Simulation summary

## Ba4AgZn (P4/mmm)
HSE results
volume per atom: 44.9 Å^3/atom

## hexagonal Mg3BN3
rev-vdW-DF2 results
volume per atom: 12.8 Å^3/atom
experimental value: volume 12.46 Å³/atom (diffraction)

## Sc3GaN4 (Cmmm), biaxial ε∥ = -0.5%, (010) plane
SOGGA results
volume per atom: 10.7 Å^3/atom

## Zr2Nb2CoIrSi4 (C222)
HSE results
remark: doubtful
volume per atom: 16.3 Å^3/atom

## MoGaN2 (P3m1)
PET-MAD-S 1.6 (machine-learned potential) results
volume per atom: 11.6 Å^3/atom

## BrCl (Cmcm), biaxial ε∥ = -0.5%, (100) plane
HSE06+D3 results
volume per atom: 32.5 Å^3/atom

## InAgSn8 (C222)
HSE results
volume per atom: 26.8 Å^3/atom

## Hf3TiCN2 (I4mm)
MACE-MPA-0 (machine-learned potential) results
volume per atom: 12.9 Å^3/atom